First-principles data

1. L10 PtZn in P4/mmm: PBE N(E) within ~0.2 eV of EF 0.228 states/eV per atom, Hill-averaged shear modulus GH 64.17 GPa, Young's modulus (Voigt–Reuss–Hill average) 171.6 GPa, second-order elastic constant C11 291.0 GPa, second-order elastic constant C12 96.90 GPa, second-order elastic constant C13 149.3 GPa
2. InN in F-43m, at 3 GPa: PBE average volume per atom 15.7 Å³ per atom; vs experiment: InN (P63mc) at ambient pressure: volume = 15.39 Å³/atom (diffraction)